Calculated properties

Measurements on YNiSb (F-43m) find a thermal conductivity of 2.3 W/(m K) (300 K, lattice part). At the DFT-PBEsol level, half-Heusler YNiSb shows a frequency of the lowest Γ-point optical mode (negative values denote imaginary frequencies) of 173.0 cm^-1, a mean κ$_{lat}$ (T = 300 K) of 9.616 W/(m K) and an isotopically pure lattice thermal conductivity κ$_{pure}$ at 300 K, averaged over x, y and z of 9.877 W/(m K).

According to DFT-r2SCAN, L12 TiPd$_{3}$ (Pm$\bar{3}$m, no. 221) (on the lattice of TiZn3) has a frequency of the lowest Γ-point optical mode (negative values denote imaginary frequencies) of 142.5 cm^-1.